DFT results

C10H6N2O4 (space group P-1), at 3 GPa; r2SCAN+D3(BJ); V/N: 8.6 Å^3/atom [expt.: C10H6N2O4 (P-1) at ambient pressure: volume = 10.78 Å³/atom (diffraction)]
MnNi2As (space group P4/mmm); SOGGA11; total magnetic moment per atom: 0.00 μ_B/atom
W5Al2C3 (space group R-3m), at 5 GPa; SevenNet-0 (machine-learned potential); V/N: 12.5 Å^3/atom
Fe5Al6 (space group Immm), +1% biaxial strain in the (010) plane, other dimensions held; r2SCAN; total magnetic moment per atom: 0.71 μ_B/atom
Cr2CdC (space group R3m); rMS-RPBEl (remark: doubtful); V/N: 12.8 Å^3/atom
MnFeZrGe2 (space group I-4m2); PBEsol; electronic DOS in a window of about ±0.2 eV centered on the Fermi energy: 0.653 states/eV per atom; near-EF spin polarization: -30.38 %; max. atomic spin moment ms: 2.254 Bohr magnetons
Co3Ag2Cu (space group C2/m); PBEsol; electronic DOS in a window of about ±0.2 eV centered on the Fermi energy: 0.850 states/eV per atom; near-EF spin polarization: -62.32 %; max. atomic spin moment ms: 1.662 Bohr magnetons
SrCaSc4O8 (space group Amm2); r2SCAN (remark: doubtful); hole effective mass (harmonic mean over directions): 1.402 m₀
Rh2BiAsS2 (space group P21); PBEsol; formation energy: -0.54 eV/atom
HgMg4Se2Te3 (space group R3m), +1.6% uniaxial strain along [11-20]; AM05; average electron effective mass: 0.13 m₀
CaSn2Te3 (space group Immm); LDA; average electron effective mass: 0.13 m₀
MgIn2GeN4 (space group Pmm2); HISS; calculated band gap: 1.32 eV
TiPtS2Se2 (space group P-3m1), -1.5% biaxial strain in the (11-20) plane; HSE06; calculated band gap: 0.18 eV
MnCo2Pd4Pt (space group Fmm2); r2SCAN; formation energy: -0.17 eV/atom
β-indium monoselenide, +1.12% shear strain between [11-20] and [1-100]; r2SCAN+D3(BJ); energy relative to the unstrained structure: 0.271 meV per atom; shear stress: 0.263 GPa
Sr3Cu2Fe2O5S2 (space group I4/mmm), +1% biaxial strain in the (001) plane; r2SCAN; electronic DOS in a window of about ±0.4 eV centered on the Fermi energy: 0.224 states/eV per atom; near-EF spin polarization: -44.34 %; max. atomic spin moment ms: 3.953 Bohr magnetons; energy relative to the unstrained structure: 1.970 meV per atom; direction-averaged in-plane stress σip (positive for tension): 2.300 GPa
β-tin monosulfide (space group Cmcm), +2% biaxial strain in the (001) plane; HSE06; cell parameter a: 4.162 angstrom; lattice constant b: 11.98 angstrom; c-axis length: 4.044 angstrom; volumetric mass density: 4.966 g/cm^3; average distance from each atom to its closest neighbor: 2.557 angstrom; smallest first-neighbour distance of tin: 2.557 angstrom [expt.: unstrained SnS (orthorhombic, Pnma): density = 5.08 g/cm³]
AuF3 (space group C2/m); HSE06+D3(BJ); calculated min. direct gap: 3.416 eV; optical transition energy (median): 8.500 eV
TeAsI (space group C2/m); r2SCAN+D3(BJ); V/N: 32.0 Å^3/atom
La2YMn4Sn4 (space group Immm); HISS (remark: not the ground state); V/N: 25.1 Å^3/atom
Co2NiSi2 (space group R3m); LDA; electronic DOS in a window of about ±0.2 eV centered on the Fermi energy: 0.471 states/eV per atom
ZrMo2SiC4 (space group P3m1); MS-PBEl; formation energy: 0.15 eV/atom
Ba2SrFe3O9 (space group P-3m1); PBEsol; V/N: 11.4 Å^3/atom
In4GaAlP6 (space group Cm); PET-MAD-S 1.6 (machine-learned potential); bulk modulus B: 69 GPa